DFT results

Compound, Symmetry, System, Theory, Remark, Result, experiment
ZrPtSi₂ (zirconium platinum silicide), Pmc2₁, -, r2SCAN, -, theoretical band gap 0.0 eV, -
1T-PtSe₂, P-3m1, -, PBE+D3(BJ), -, bulk modulus B0 71 GPa, -
TiMnN (titanium manganese nitride), I-4m2, -, PBEsol, -, electronic density of states near the Fermi level (within about 0.2 eV) 0.541 states/eV per atom; spin polarization ratio near the Fermi energy -5.52 %; highest spin magnetic moment among all atomic sites 3.031 Bohr magnetons, -
ordered Ge₁.₅Si₁.₅N₄, Cc, "+2% biaxial strain in the (100) plane, other dimensions held", PBE, -, mean distance to the closest neighbouring atom 1.785 Å; shortest N–X distance (X in the first shell) 1.745 Å; longest N–neighbour distance in the first coordination sphere 1.910 Å, -
SnGeSi, Cm, +1.6% biaxial strain in the (001) plane, GFN1-xTB (tight binding), -, average volume per atom 26 Å^3/atom, -
RbLaCuO₃ (rubidium lanthanum copper oxide), Imm2, at 2 GPa, PBEsol, -, longest La–neighbour distance in the first coordination sphere 2.710 Å; volumetric strain -1.944 %, -
ilmenite FeTiO₃, -, -, optB88-vdW, -, net magnetic moment μ 0.8 μB/atom, -
PtNi3GeSi3, Pm, "+2.4% biaxial strain in the (010) plane, other dimensions held", PET-OMat-S (machine-learned potential), -, energy relative to the unstrained structure 15.12 meV per atom; average in-plane stress (σxx + σyy)/2 (tensile > 0) 7.166 GPa, -
ScBiSeTe₂, R3m, -, MS2, -, theoretical lowest direct bandgap 0.632 eV, -
ordered AlSe₀.₅S₀.₅, P3m1, +1.6% biaxial strain in the (0001) plane, PBE+D3(BJ), without LO-TO splitting, top zone-centre optical mode 470 cm⁻¹, -
intermetallic Ca₂PbSn₅, Pmmm, -, PBEsol, -, formation energy from the elements -0.4 eV/atom, -
Li2PbTiO4, I-4m2, -, PBE, -, lattice parameter a 4.116 Å; c 12.00 Å; volumetric mass density 5.438 g/cm3; mean distance to the closest neighbouring atom 2.088 Å, -
rock-salt TiC, Fm-3m, -, r2SCAN, -, average volume per atom 10 Å^3/atom, volume = 10.13 Å³/atom (diffraction)
BiFeO₃ (bismuth iron oxide), R3c, spins ferromagnetic, PBEsol, -, electronic density of states near the Fermi level (within about 0.2 eV) 0.587 states/eV per atom; spin polarization ratio near the Fermi energy -63.71 %; highest spin magnetic moment among all atomic sites 2.596 Bohr magnetons, "BiFeO3 (perovskite, R3c): ordered moment = 3.7 μB (for Fe, neutron diffraction)"
BaSrZr₂O₆ (barium strontium zirconium oxide), Fm-3m, -, PBEsol, -, theoretical band gap 3.2 eV, -
Au₅Sb (gold antimonide), R32, -, PBE, -, average volume per atom 19 Å^3/atom, -
InGa₅N₆ (indium gallium nitride), Cm, -, PET-OMAD-S (machine-learned potential), -, average volume per atom 12 Å^3/atom, -
GdRu2Zn10, Cmcm, -, PBE+U, -, net magnetic moment μ 0.6 μB/atom, -
Ba₂RuNbO₆ (barium ruthenium niobium oxide), P4/mmm, -, r2SCAN, -, electronic density of states near the Fermi level (within about 0.2 eV) 0.196 states/eV per atom; spin polarization ratio near the Fermi energy -72.96 %; highest spin magnetic moment among all atomic sites 0.870 Bohr magnetons, -
Zr₂Ta₂TiSe₁₀ (zirconium tantalum titanium selenide), P3m1, -, RPBE, -, theoretical band gap 0.0 eV, -
AgHP₂O₆, R32, -, MACE-MPA-0 (machine-learned potential), -, formation energy from the elements -0.8 eV/atom, -
cubic GeTe, Fm-3m, -, LDA, -, VRH shear modulus G 48.98 GPa; VRH-averaged elastic modulus E 115.3 GPa; elastic constant C11 183.0 GPa; elastic constant C12 -2.07 GPa; elastic constant C44 31.07 GPa, "GeTe (R3m): shear modulus = 23.4 GPa (ultrasonic pulse-echo time of flight), Young's modulus = 50.9 GPa (resonant ultrasound spectroscopy at room temperature)"
SnZnO₂ (tin zinc oxide), P2₁/m, -, LDA, -, average volume per atom 14 Å^3/atom, -
CaF₂ (calcium fluoride), Pnma, -, PBE, -, theoretical lowest direct bandgap 7.781 eV, "CaF2 (fluorite, Fm-3m): smallest direct gap = 11.7 eV (single crystal, Γ15-Γ1 interband transition, above exciton peak, reflection spectra)"
ordered In₀.₅Ga₀.₅Te, R-3m, -, PBE, -, electronic density of states near the Fermi level (within about 0.2 eV) 0.421 states/eV per atom; avg. Fermi velocity vF 9.222 10⁵ m/s, -
AlTa₆SiC₄, P-6m2, -, PW91, doubtful: it includes the strain energy of another functional's geometry, formation energy from the elements -0.6 eV/atom, -
ScCu₂InO₄ (scandium copper indium oxide), P2/m, +1% biaxial strain in the (001) plane, PBE, -, longest In–neighbour distance in the first coordination sphere 2.241 Å; ε⊥ (normal to the (001) plane) -0.605 %, -
ordered W₀.₅Mo₀.₅, Cmmm, +3% biaxial strain in the (010) plane, LDA, -, average volume per atom 16 Å^3/atom, -
Ba₃ZrTi₂O₉ (barium zirconium titanium oxide), Amm2, -1% uniaxial strain along [100], PET-MAD-S 1.6 (machine-learned potential), -, average volume per atom 13 Å^3/atom, -
Zr2GeSiO8, Cmmm, -, rigid-ion Morse (force field), -, average volume per atom 11 Å^3/atom, -
Ni₃TeO₆, R3, -1% biaxial strain in the (0001) plane, r2SCAN, -, average volume per atom 10 Å^3/atom, "unstrained Ni3TeO6 (R3): volume = 10.37 Å³/atom (292 K, diffraction)"
CuTe₂Cl, -, "ultrathin sheet, +3.6% biaxial strain in its plane", PBEsol, -, mean distance to the closest neighbouring atom 2.417 Å; z_max − z_min of the atomic positions 2.586 Å; shortest Te–X distance (X in the first shell) 2.528 Å; longest Te–neighbour distance in the first coordination sphere 2.875 Å, -